Computed values

Calculations on a sheet of GaTe with DFT-PBEsol yield a reciprocal of the direction-averaged inverse hole effective mass of 2.220 m_0.
Calculations on B3 Ga2 P5 in Imm2, orthorhombic (under uniaxial strain of -2.4% in the [001] direction) with DFT-PBE yield a reciprocal of the direction-averaged inverse hole effective mass of 0.280 m_0.
Calculations on Ga1 N3 Sc1 Y1 in Cm, monoclinic with DFT-r2SCAN yield a reciprocal of the direction-averaged inverse hole effective mass of 0.510 m_0.
Calculations on Hg1 Pb1 S1 Se1 in Pmm2, orthorhombic with DFT-r2SCAN (remark: doubtful) yield a reciprocal of the direction-averaged inverse hole effective mass of 0.889 m_0.
Calculations on Al1 In1 O4 Zn1 in Imma, orthorhombic (under uniaxial strain of -1.5% in the [010] direction) with PET-OMat-S (machine-learned potential) yield a mean atomic volume of 11.4 Å³ per atom.
With DFT-PBE, we obtain for tetragonal Ruddlesden-Popper Sr3Hf2O7 (biaxially strained by +0.8% in the (001) plane) a theoretical bandgap energy of 3.60 eV.
With GW (G0W0 from PBE), we obtain for As1 In2 P1 in P-4m2, tetragonal (at a pressure of 0.5 GPa) a theoretical direct gap E_g,dir of 0.663 eV.
With RPBE, we obtain for Ta2O5 in Cmmm a min. optical phonon freq. at Γ (imag. as negative) of -86.96 cm^-1.
Calculations on ScV3As5 in P-62m with DFT-PBEsol yield an average DOS within approximately ±0.2 eV of the Fermi level of 0.806 states/eV per atom, a spin polarization near the Fermi level of 36.23 % and a largest local magnetic moment (spin contribution) of 0.892 μB.
With SevenNet-l3i5 (machine-learned potential), we obtain for As5 In6 P1 in P3m1, trigonal an elastic constant C44 of 20.69 GPa, a ν_VRH of 0.300, an empirical Vickers hardness estimate of 3.466 GPa, a longitudinal wave speed c_L in a polycrystal of 3.929 km s⁻¹, a shear sound speed (polycrystalline) of 2.101 km s⁻¹ and a Θ_D (elastic) of 227.1 K.
Calculations on N3 O4 Sc3 Ti2 in Immm, orthorhombic with DFT (LDA) yield a theoretical direct gap E_g,dir of 0.407 eV.
Calculations on Mo1 Nb1 O5 in Amm2, orthorhombic with DFT-PBE yield a net magnetization of 0.05 μ_B/atom.
Calculations on hexagonal La2O2S in P-3m1 with GW (G0W0 from PBE) yield a theoretical bandgap energy of 4.99 eV.
With DFT (LDA), we obtain for Na2 O4 W1 in Fd-3m, cubic (under uniaxial strain of -3% in the [111] direction) a reciprocal of the direction-averaged inverse hole effective mass of 4.000 m_0.
With DFT-PBEsol, we obtain for Au2 In1 Ni1 in Pmmm, orthorhombic (remark: doubtful: the k-mesh, or the interpolation on it, may be too coarse) a b-axis lattice constant of 4.010 Å and a unit-cell edge length c of 4.012 Å.
Calculations on Lu1 Mo2 V1 in P2/m, monoclinic with DFT-r2SCAN yield a mean atomic volume of 17.0 Å³ per atom.
With LDA (VWN), we obtain for S2 Sn1 Zr1 in R-3m, rhombohedral (at a pressure of 0.5 GPa) an average DOS within approximately ±0.2 eV of the Fermi level of 0.565 states/eV per atom and a mean magnitude of the group velocity on the Fermi surface of 5.439 10⁵ m/s.
With MACE-MPA-0 (machine-learned potential), we obtain for K2TaSbO6 in P4/mmm a polycrystalline shear modulus in the Voigt-Reuss-Hill approximation of 109.8 GPa, a polycrystalline Young's modulus (Hill) of 266.9 GPa, a ν_VRH of 0.216, a longitudinal wave speed c_L in a polycrystal of 7.066 km s⁻¹, a shear sound speed (polycrystalline) of 4.253 km s⁻¹ and a Θ_D (elastic) of 594.7 K.
Calculations on SiO2 in Pna21 (+3% biaxial strain in the (001) plane) with SCAN yield an electron band mass of 0.56 m_0. As measured, SiO2 (amorphous) has an electron mass of 0.5 m_e (film, tunnelling effective mass, thermally grown thin oxide, Fowler-Nordheim tunnelling).
Calculations on As2 Ca1 Ga1 Li1 in P3m1, trigonal (biaxially strained by -1.2% in the (0001) plane) with DFT-r2SCAN yield a strain energy of 2.468 meV/atom and an average in-plane stress (tensile positive) of -1.530 GPa.
Calculations on Co6 Pd1 in P-3m1, trigonal with DFT-PBEsol yield an E_form of 0.06 eV/atom.
Calculations on Al4 As3 P1 in Pmm2, orthorhombic (biaxially strained by -0.8% in the (001) plane) with GFN1-xTB (tight binding) yield a strain energy of 0.737 meV/atom and an average in-plane stress (tensile positive) of -0.703 GPa.
Calculations on Si2 Sr1 Y2 in P4mm, tetragonal (under uniaxial strain of +1% in the [001] direction) with B3LYP yield a theoretical bandgap energy of 1.04 eV.
With PBE+D2, we obtain for FeAl in Pm-3m (at 7.5 GPa) a mean atomic volume of 11.1 Å³ per atom. In the lab, FeAl (Pm-3m) at ambient pressure shows a volume of 12.32 Å³/atom (diffraction).